DFT results

HSE gives InHgBi2P2 (space group Pm) a computed band gap of 0.00 eV.
OFR2 predicts that Y6LuScO2 (yttrium lutetium scandium oxide) (space group No. 225) has a computed band gap of 0.00 eV.
HSE06+D3 predicts that ordered BBr0.5I2.5 (space group No. 6) (4 GPa) has a computed band gap of 3.04 eV.
HSE gives LaCd2 intermetallic (space group No. 191) a computed band gap of 0.00 eV.
r²SCAN predicts that elpasolite LuNaCs2Br6 has a computed band gap of 5.06 eV.
HSE12 predicts that half-Heusler PdScSb (biaxial ε_∥ = +1.5%, (001) plane) has a computed band gap of 0.44 eV. In the lab, unstrained PdScSb (F-43m) shows a band gap of 0.23 eV.
GGA-PBEsol predicts that Ta2HfW3 (space group Cmmm) has a computed band gap of 0.00 eV.
optB88-vdW gives rock-salt PbSe (space group Fm-3m) (+3.6% shear strain between [001] and [110]) a computed band gap of 0.22 eV. As measured, unstrained PbSe (Fm-3m) has a band gap of 0.27 eV (approximate).
CAM-B3LYP predicts that CsSnGaF6 (space group P1) (-1.2% uniaxial strain along [001]) (remark: doubtful: this method may have relaxed the cell to another structure than the given one) has a computed band gap of 8.59 eV.
vdW-DF3-opt2 predicts that RhAlBr6 (space group C2) (on the lattice of RhAlCl6) has a computed band gap of 1.41 eV.
HSE predicts that BaPtSe (barium platinum selenide) (space group No. 194) (in the BaPtTe lattice) has a computed band gap of 0.00 eV.
vdW-DF3-opt2 predicts that NbC (space group Cmcm) has a computed band gap of 0.00 eV. As measured, NbC (phase not stated) has a band gap of 0 eV (a metal, no gap).
HISS+SOC predicts that Hf2Ge (hafnium germanide) (space group No. 140) has a computed band gap of 0.00 eV. Experimentally, Hf2Ge (I4/mcm) has a band gap of 0 eV (metallic, no gap).
DSH gives Ba4N2HI (space group R-3m) (on the lattice of Ba4N2HBr) a computed band gap of 2.57 eV.
HSE gives Sr2CaO3 (strontium calcium oxide) (space group No. 164) a computed band gap of 4.83 eV.
r²SCAN predicts that palladium selenite (PdSeO3) (space group No. 11) has a computed band gap of 1.35 eV. Experiment gives PdSeO3 (P21/m) an optical gap of 2.71 eV (nanostructure, 2 layers, UV-vis absorption).